V6AlSiC4 in P-6m2 / LDA / average DOS within approximately ±0.4 eV of the Fermi level: 0.565 states/eV per atom
LiCuI₂ in #123 / HSE06 / calculated energy gap: 1.10 eV
cubic perovskite CaHfO₃ in #221 / PBEsol (remark: doubtful) / hole effective mass (harmonic mean over directions): 1.261 mₑ
tetragonal CsO₂ in #139, at p = 2 GPa / PBEsol (remark: without LO-TO splitting) / top zone-centre optical mode: 1197 cm^-1; vs expt.: CsO2 (I4/mmm) at ambient pressure: highest zone-centre phonon = 1134 cm⁻¹ (powder, 295 K, Raman)
GeSiO₄ in #69, at p = 12 GPa / LDA (remark: doubtful) / hole effective mass (harmonic mean over directions): 1.898 mₑ
Ag₄PdCuSn₂ in #6, under biaxial strain of -0.75% in the (001) plane / PET-OMat-S (machine-learned potential) / cell volume per atom: 18.0 Å³/atom
AuHg3 in Pm-3m / PET-OMat-S (machine-learned potential) / cell volume per atom: 22.6 Å³/atom
ilmenite-type ZnGeO₃, at p = 3 GPa / PET-OMAD-S (machine-learned potential) / cell volume per atom: 9.8 Å³/atom
SnPtSe4 in P2/m / PBE+D3(BJ) / ΔE_f: -0.39 eV atom⁻¹
Au₆GaAlF₁₂ in #166, at p = 20 GPa / GLLB-SC / calculated energy gap: 0.81 eV
BiVTe4 in P2/m, -1.2% biaxial strain in the (001) plane / PBEsol / average DOS within approximately ±0.2 eV of the Fermi level: 0.555 states/eV per atom / spin polarization near E_F: 34.40 % / max. atomic spin moment m_s: 1.052 μ_B / total energy per atom referenced to zero strain: 1.739 meV per atom / ⟨σ_∥⟩ (tension positive): -0.809 GPa
MoVS₄ in #187, under biaxial strain of -3.6% in the (0001) plane / PBE+D3(BJ) / net magnetization: 0.09 Bohr magnetons per atom
Mo2Se3Te in P3m1, at 4 GPa / rev-vdW-DF2 / cell volume per atom: 20.1 Å³/atom
Hf2ZrVO8 in Cmmm, -1.2% biaxial strain in the (001) plane / SCAN / net magnetization: 0.08 Bohr magnetons per atom
TiSnF8, sheet / optB86b-vdW / ionization energy: 10.85 eV
HfZrNbN₃ in #164, P3̄m1 ordering, 0% unlike pairs / PBE / ΔE_f: -1.49 eV atom⁻¹
PbSi₃C₂Ge₂ in #156 / PBE / ΔE_f: 0.17 eV atom⁻¹
MgZnCl₄ in #115 / rev-vdW-DF2 / VRH shear modulus G: 8.86 GPa / modulus of elasticity (Hill average): 22.88 GPa / C11: 51.44 GPa / C12: 3.60 GPa / C13: 13.08 GPa
AgZn2InSe4 in I-42m / PET-OMAD-S (machine-learned potential) / min. optical phonon freq. at Γ (imag. as negative): 48.49 cm^-1
CdHgSSe in P3m1 / MACE-MPA-0 (machine-learned potential) / VRH shear modulus G: 12.83 GPa / modulus of elasticity (Hill average): 35.02 GPa / C11: 60.07 GPa / C12: 37.18 GPa / C13: 29.88 GPa / C33: 73.55 GPa
NaSr2O6I in Fm-3m / PBE (remark: doubtful) / hole effective mass (harmonic mean over directions): 1.438 mₑ
SrGa₂H₂ in #164, constrained to the BaGa₂H₂ lattice / PW91 / calculated energy gap: 0.00 eV
Fe₃CoNi₈ in #10, +2.25% strain along the [001] axis, no transverse cell relaxation / EAM (force field) / total energy per atom referenced to zero strain: 4.204 meV per atom / uniaxial tensile stress (negative in compression): 5.145 GPa
cubic BaZrO₃, at p = 9 GPa / PBE / cell volume per atom: 14.4 Å³/atom; vs expt.: BaZrO3 (Pm-3m) at ambient pressure: volume = 14.73 Å³/atom (diffraction)
TaPtSe₄ in #10 / RPBE / average DOS within approximately ±0.2 eV of the Fermi level: 0.540 states/eV per atom
ZrSi₅N₈ in #82 / RPBE (remark: doubtful: it includes the strain energy of another functional's geometry) / ΔE_f: -0.87 eV atom⁻¹
InGaS₂ in #187 / PBE+D3(BJ) / hole effective mass (harmonic mean over directions): 0.333 mₑ / VRH shear modulus G: 18.82 GPa / modulus of elasticity (Hill average): 47.34 GPa / C11: 89.80 GPa / C12: 28.23 GPa
Zn₅S₃SeTe in #44 / WC / conduction-band effective mass: 0.13 mₑ
Ag2CuIn in Pmn21 / r2SCAN / crystal density: 9.671 g cm⁻³ / nearest-neighbor distance averaged over all atoms: 2.823 angstrom / lattice constant a: 4.627 angstrom / cell parameter along the b axis: 5.018 angstrom / unit-cell parameter c: 5.829 angstrom / average In-site bond length (12 nearest neighbors): 2.887 angstrom
B2 AuCd in Pm-3m, -0.5% biaxial strain in the (110) plane / revPBE / calculated energy gap: 0.00 eV
CuCl₂, freestanding sheet, +3% in-plane uniaxial strain perpendicular to the shortest lattice vector / PBEsol+U (remark: doubtful: it relaxed to a cell whose proportions differ from the given one's by over 8%) / net magnetization: 0.33 Bohr magnetons per atom
B₂NP in #156 / PBEsol0 / calculated energy gap: 1.68 eV